InGaSSe in P-6m2, -3% uniaxial strain along [0001] by PBE+D3(BJ) → V/N 24.8 Å³/atom
KNaLi$_2$Se$_2$ in P4mm, tetragonal, +1% biaxial strain in the (001) plane by PBE+D3(BJ) → V/N 21.6 Å³/atom
AsGa4AlN6 in P3m1 by DFT (PBE) → V/N 12.3 Å³/atom
Cu$_7$In$_3$ in C2, monoclinic, -2% uniaxial strain along [010] by PET-OMAD-S (machine-learned potential) → V/N 14.2 Å³/atom [experimental value: unstrained Cu7In3 (P-1): volume = 14.67 Å³/atom (diffraction)]
YLuO$_3$ in P3m1, trigonal by MACE-MPA-0 (machine-learned potential) → V/N 13.3 Å³/atom
Ca$_2$MnF$_6$ in Cmce, orthorhombic by PBE+U → V/N 13.3 Å³/atom
PbAl$_2$HfO$_6$ in P4/mmm, tetragonal by MACE-MPA-0+D3(BJ) (machine-learned potential) → V/N 10.3 Å³/atom
TiRuO$_4$ in P$\bar{4}$2$_1$m, tetragonal, -1% biaxial strain in the (100) plane by r2SCAN meta-GGA → V/N 10.4 Å³/atom
TaTe$_4$ in P4/mcc, tetragonal by DFT (PBE) → V/N 30.3 Å³/atom [experimental value: TaTe4 (P4cc): volume = 28.89 Å³/atom (diffraction)]
PdCo$_3$ in R$\bar{3}$m, rhombohedral, -1.5% biaxial strain in the (0001) plane by PET-OMat-S (machine-learned potential) → V/N 11.9 Å³/atom
SiO$_2$ in I4$_1$/amd, tetragonal by BKS (force field) → V/N 8.2 Å³/atom [experimental value: SiO2 (P3221): volume = 12.55 Å³/atom (diffraction)]
Ti3MoN2 in Imm2, -1% biaxial strain in the (100) plane by DFT (PBEsol) → V/N 12.0 Å³/atom
Si$_2$N$_2$O in Cmc2$_1$, orthorhombic by DFT (PBEsol) → V/N 12.0 Å³/atom [experimental value: volume = 11.70 Å³/atom (diffraction)]
WTiO4 in C2/m, -1.5% biaxial strain in the (001) plane by MACE-MPA-0 (machine-learned potential) → V/N 12.5 Å³/atom
L10 PdMn in P4/mmm, tetragonal by r2SCAN meta-GGA (remark: not the ground state) → V/N 15.1 Å³/atom [experimental value: volume = 14.84 Å³/atom (diffraction)]
RhCuSbAs in P3m1, trigonal by DFT (PBE) → V/N 18.7 Å³/atom
TiSi$_2$O$_6$ in C222, orthorhombic, -1% uniaxial strain along [100] by rigid-ion Morse (force field) → V/N 15.5 Å³/atom
Ga$_3$AsSb$_2$ in I$\bar{4}$m2, tetragonal by r2SCAN meta-GGA → V/N 26.7 Å³/atom
β-NaFeO2-type MgSiN$_2$, +1% uniaxial strain along [100] by PET-OMat-S (machine-learned potential) → V/N 10.9 Å³/atom
Bi-V by DFT (PBE) → V/N 31.5 Å³/atom [experimental value: Bi (R-3m): volume = 35.38 Å³/atom (diffraction)]
TiVCo$_2$Si$_2$ in Pmn2$_1$, orthorhombic, -1.5% biaxial strain in the (001) plane by r2SCAN meta-GGA → V/N 12.0 Å³/atom
CuIn2Sn2 in C2/c by DFT (PBEsol) → V/N 22.8 Å³/atom
In$_2$AlGaO$_6$ in Cm, monoclinic, +1.5% biaxial strain in the (001) plane by MACE-MPA-0 (machine-learned potential) → V/N 12.8 Å³/atom
Ge$_2$As$_2$Te$_5$ in P$\bar{3}$m1, trigonal, -1% biaxial strain in the (0001) plane by rev-vdW-DF2 → V/N 27.4 Å³/atom